Compound & Space group & Theory & Result & experiment \\
\hline
ZnRuTi & No. 107 & DFT-r2SCAN & shortest Ti–Ru bond length 2.58 Å; shortest Ru–Zn bond length 2.68 Å & - \\
Co$_{3}$ScC & No. 221 & DFT-r2SCAN & small-sphere absorption in water over the 400–700 nm range 11 μm²/μm³; small-sphere absorption in water over the 700–1350 nm range 5.2 μm²/μm³ & - \\
Ba$_{3}$Se$_{2}$O$_{6}$Br$_{2}$ & No. 15 & DFT-r2SCAN & principal component of the electric field gradient at the selenium site -35.3 ×10²¹ V/m²; η of the EFG at Se 0.14; principal component of the electric field gradient at the bromine site -3.94 ×10²¹ V/m²; η of the EFG at Br 0.96; magnitude of the Br quadrupole coupling constant 29.4 MHz; highest-frequency Br NQR line 16.8 MHz & - \\
Ag6MnF12 & R-3 & r2SCAN+U & average volume of silver atoms by Bader partitioning 18.2 Å^3; average volume of manganese atoms by Bader partitioning 6.3 Å^3; average volume of fluorine atoms by Bader partitioning 13.4 Å^3 & - \\
La$_{2}$PTe & No. 160 & r2SCAN+rVV10 & ρ × λ (worst axis) 107 ×10⁻¹⁶ Ω m² & - \\
InNb$_{4}$C$_{2}$S & No. 187 & DFT-r2SCAN & ρ × λ (worst axis) 51.6 ×10⁻¹⁶ Ω m² & - \\
La6Fe13Sn & I4/mcm & DFT-r2SCAN & density of states at the Fermi energy including spin-orbit interaction 0.78 per eV per atom & - \\
FrGeAt$_{3}$ & No. 160 & r2SCAN+rVV10 & shortest Ge–At bond length 2.84 Å; shortest Fr–At bond length 4.27 Å & - \\
AmBaF$_{5}$ & No. 15 & DFT-r2SCAN & effective electron mass at 2° to the a* axis 26 m_e & - \\
InKS$_{2}$ & No. 166 & DFT-r2SCAN & cell volume per atom 24.0 Å^3/atom & InKS2 (C2/c): volume = 27.91 Å³/atom (diffraction) \\
Al$_{2}$La & No. 194 & DFT-r2SCAN & unscreened Drude plasma energy 3.57 eV; minimum unscreened plasma energy over polarizations 3.43 eV; lowest plasmon energy 13.03 eV; quasi-static Q$_{LSPR}$ (−ε$_{1}$/ε$_{2}$) at 633 nm 0.14; solar absorptance at zero transmittance 36 %; luminous transmittance T$_{lum}$ for a 10 nm thin film 15 % & - \\
AlAuPd$_{4}$ & No. 65 & DFT-r2SCAN & reflectance at 450 nm 53 %; reflectance at 550 nm 58 %; reflectance at 633 nm 62 %; reflectance at 650 nm 63 % & - \\
MoO$_{3}$ & No. 7 & DFT-r2SCAN & modulus of elasticity in shear 27.3 GPa; E-modulus 64.5 GPa; Poisson's ratio ν 0.18; theoretical density 4.40 g/cm3; inverse volume compressibility 32.2 GPa; universal anisotropy factor A$_{U}$ 3.2 & MoO3 (orthorhombic layer structure, Pbnm, Pnma): density = 4.709 g/cm³ (298 K, from lattice parameters) \\
Sc$_{2}$CeLi$_{3}$Te$_{6}$ & No. 12 & r2SCAN+rVV10 shifted to the HSE06 gap & refractive index n (λ → ∞) 2.75; high-frequency relative permittivity 7.59; refractive index n (λ = 589 nm) 3.08; birefringence in the long-wavelength limit 0.159; birefringence (λ = 589 nm) 0.272; energy at which direct absorption first reaches 1 per micrometre 2.65 eV & - \\
NiMg$_{2}$SbO$_{6}$ & No. 11 & r2SCAN+U & formation energy from the elements -1.97 eV/atom & - \\
InCs$_{3}$Se$_{3}$ & No. 12 & r2SCAN+rVV10 & DOS-weighted average of E − E$_{VBM}$ over occupied Se 4p states -0.81 eV & - \\